formula & symmetry & system & expt. & theory & remark & net moment [μB per atom] \\
\hline
FeCo4Pt6Zn & Pmm2 & - & - & vdW-DF2 & - & 0.95 \\
CrRh6Au & P4/mmm & - & - & AM05 & - & 0.03 \\
NiPd4In & Cmmm & - & - & vdW-DF-cx & - & 0.12 \\
YCrO3 & Pnma & - & - & r2SCAN+rVV10 & not the ground state & 0.60 \\
Ti6Co5Fe & Immm & - & - & r2SCAN meta-GGA & - & 0.38 \\
V3PO7 & R3m & ++− spin pattern & - & DFT (PBEsol) & - & 0.18 \\
Pb2FeTaO6 & Pmm2 & +1% uniaxial strain along [001] & - & LAK & not the ground state & 0.50 \\
L12 TmIn3 & - & - & - & PBEsol+U & - & 0.32 \\
hexagonal FeGe & P6/mmm & -3% uniaxial strain parallel to [0001] & unstrained FeGe (cubic B20, P213): saturation moment per atom = 0.5 μB & DFT (PBEsol) & - & 0.59 \\
orthorhombic SrCuO2 & - & +1% uniaxial strain parallel to [010] & - & HISS & - & 0.25 \\
NiCu5 & P-3m1 & - & - & r2SCAN meta-GGA & - & 0.06 \\
MgVO3 & Cmcm & -2% biaxial strain parallel to (010) & - & OFR2 & - & 0.20 \\
FeMnPt3Ni & P4mm & pressurized to 6 GPa & - & WC & not the ground state & 1.15 \\
MnTe & P4_2/mnm & - & - & DFT-LDA & not the ground state & 2.47 \\
Rb2VBr5 & I4mm & -0.8% uniaxial strain parallel to [001] & - & WC & - & 0.25 \\
TiFe2Cd & P4/mmm & - & - & BEEF-vdW & doubtful & 0.48 \\
V2SSe3 & Pmn2_1 & in the Sn2SSe3 lattice & - & HSE06 hybrid DFT & - & 0.33 \\
CuZrF6 & P-31c & - & - & HSE06 hybrid DFT & - & 0.12 \\
AgFe2SbTe4 & Ama2 & - & - & r2SCAN meta-GGA & not the ground state & 0.98 \\
Co3Cu3Sn2 & Pmmm & - & - & rev-vdW-DF2 & - & 0.12 \\
Fe4ZnGa & C2/m & spins up-up-down & - & N12 & - & 0.54 \\
Sc4TaNbCo6 & I4/mmm & - & - & HSE12s & - & 0.40 \\
CeZrSbO6 & P312 & - & - & M06-SX & - & 0.11 \\
Fe4Pt & I4/m & - & - & DFT (PBEsol) & - & 2.19 \\
CrCo2PdN & P4/mmm & - & - & DFT (PBEsol) & - & 0.85 \\
GdCuAl4Ge2 & R-3m & - & - & DFT (PBEsol) & - & 0.88 \\
Pu4BiAs3 & Pm-3m & - & - & v2-sregTM & - & 2.49 \\
UCoGa & P-62m & - & saturation moment per atom = 0.2167 μB (spontaneous magnetization) & DFT (PBEsol) & - & 0.32 \\
Mn2Fe3AlS8 & R-3m & - & - & r2SCAN meta-GGA & - & 0.36 \\
Fe3PtNi4 & C2/m & - & - & LDA+SOC & - & 1.32 \\
Hf2ZrVO8 & P-42m & - & - & mBEEF & - & 0.08 \\
AlB2-type CrB2 & P6/mmm & - & - & rVV10 & - & 0.00 \\